Calculated properties

[PBEsol] hafnium niobium titanium oxide (HfNbTi₂O₈) (Cmm2): magnetic moment = 0.07 μB/atom
[MACE-MPA-0 (machine-learned potential)] barium strontium indium arsenide (BaSrIn₂As₂) (Pm): bulk modulus B0 = 35 GPa
[PBE] titanium molybdenum nitride (TiMo₃N₂) (Imm2): theoretical electronic band gap = 0.00 eV
[r2SCAN] stishovite (SiO₂): theoretical minimum vertical band gap = 6.512 eV; vs observed: optical gap 8.75 eV (single crystal, 290 K, optical absorption threshold)
[MACE-MPA-0 (machine-learned potential)] Cr₂SeTe (Amm2), biaxial ε∥ = -1.5%, (100) plane: energy difference ΔE with respect to the unstrained lattice = 2.951 meV/atom, avg. in-plane stress (+ = tension) = -1.456 GPa
[r²SCAN+rVV10] intermetallic Au₄In₃Sn (Pmm2), -1.2% strain applied along the [001] axis: mean atomic volume = 20.9 A^3/atom
[PET-OMAD-S (machine-learned potential)] FeSi-type RuSi (P2₁3): longitudinal acoustic velocity (polycrystalline average) = 6.242 km/s, S-wave velocity of the polycrystalline material = 3.301 km/s, ΘD (elastic) = 468.7 K
[LDA] NbWS₃Se (P3m1) (remark: doubtful: it includes the strain energy of another functional's geometry): formation energy per atom = -1.07 eV/atom
[PBE] lithium thallium telluride (Li₃TlTe₃) (Pm3̄m), biaxial ε∥ = +1%, (111) plane: mean atomic volume = 31.4 A^3/atom
[MACE-MPA-0 (machine-learned potential)] BiSbTe₃, 2D slab, +0.8% equibiaxial in-plane strain: energy difference ΔE with respect to the unstrained lattice = 0.847 meV/atom, mean in-plane 2D stress (positive = tensile) = 0.503 N/m
[PBE] SbAlPAs (Pmm2), at 1 GPa: mean atomic volume = 26.3 A^3/atom
[PET-OMat-S (machine-learned potential)] intermetallic CaHoPd₂ (Fm3̄m), biaxial ε∥ = +1.5%, (001) plane (remark: not the ground state): mean atomic volume = 21.9 A^3/atom
[LDA] intermetallic Ga₂Al₅ (C2/m): electronic DOS in a window of about ±0.2 eV centered on the Fermi energy = 0.374 states/eV per atom
[PBEsol] indium gallium oxide (InGa₃O₆) (Cm): formation energy per atom = -1.71 eV/atom
[LDA] hafnium carbide (HfC) (Fm3̄m), keeping the NbC lattice (remark: doubtful): bulk modulus B0 = 406 GPa; vs observed: unstrained HfC (Fm-3m): bulk modulus 241 GPa (298 K)
[GW (G0W0@PBE)] gallium aluminum oxide (GaAl₃O₆) (R3): theoretical minimum vertical band gap = 7.864 eV; vs observed: GaAl3O6 (alloy, R-3c): band gap 7.88 eV (film, XPS energy-loss onset)
[PBE+D3(BJ)] Ta2WS6 (Cm), +1% biaxial strain in the (001) plane: mean atomic volume = 18.5 A^3/atom
[PET-OMAD-S (machine-learned potential)] Bi2Al4O9 (Pbam), +2% biaxial strain in the (001) plane: energy difference ΔE with respect to the unstrained lattice = 7.024 meV/atom, avg. in-plane stress (+ = tension) = 4.314 GPa
[rigid-ion Morse (force field)] strontium calcium titanium oxide (SrCaTi₂O₆) (I4̄2m), biaxial ε∥ = -3%, (001) plane: mean atomic volume = 11.4 A^3/atom
[r2SCAN] hafnium tantalum silicide (HfTaSi₂) (Pmmm): electronic DOS in a window of about ±0.2 eV centered on the Fermi energy = 0.460 states/eV per atom, mean Fermi speed = 6.293 10⁵ m/s
[PET-OMat-S (machine-learned potential)] barium tin titanium oxide (Ba₂SnTiO₆) (P4/mmm), biaxial ε∥ = +4.5%, (001) plane: lowest zone-center optical phonon frequency (negative if imaginary) = -295.4 cm-1
[PBEsol] hafnium chromium carbide (HfCrC) (P3m1), keeping the HfMoC lattice: magnetic moment = 0.35 μB/atom
[PBEsol] Au₄PbGeP₄ (Amm2): theoretical electronic band gap = 0.00 eV
[PET-MAD-S 1.6 (machine-learned potential)] simple cubic Sn, under an applied pressure of 0.5 GPa: modulus of rigidity (Hill average) = 25.58 GPa, E_VRH = 64.79 GPa, elastic stiffness constant C11 = 110.6 GPa, elastic stiffness constant C12 = 14.02 GPa, elastic stiffness constant C44 = 16.24 GPa; vs observed: Sn (I41/amd) at ambient pressure: shear modulus 19 GPa (single crystal), Young's modulus 45 GPa (approximate)
[r²SCAN+rVV10] zirconium tantalum vanadium silicide (ZrTaVSi₆) (P2) (remark: doubtful: it includes the strain energy of another functional's geometry): formation energy per atom = -0.46 eV/atom
[LAK] intermetallic HfCd (P4/nmm): mean atomic volume = 22.7 A^3/atom
[PBE] VNbCP (R3m): mean atomic volume = 12.6 A^3/atom
[PBE] tantalum sulfide (TaS₂), 2D slab, keeping the TaSe₂ lattice: work function φ = 5.09 eV
[LDA] LaGdO₂Se (P3m1), keeping the LaGdO₂S lattice: highest spin moment of any atom = 6.872 μ_B
[PBEsol] intermetallic MgMn₆Sn₆ (P6/mmm), biaxial ε∥ = -1%, (0001) plane: magnetic moment = 1.02 μB/atom
[HSE06@PBE] Ge₂STe (Cm): theoretical electronic band gap = 0.80 eV
[PBE] wurtzite AlSb, biaxial ε∥ = -2%, (101̄0) plane (remark: without LO-TO splitting): highest optical phonon frequency at Γ = 324 cm-1; vs observed: unstrained AlSb (F-43m): highest zone-centre phonon 319 cm⁻¹ (infrared reststrahlen reflectivity)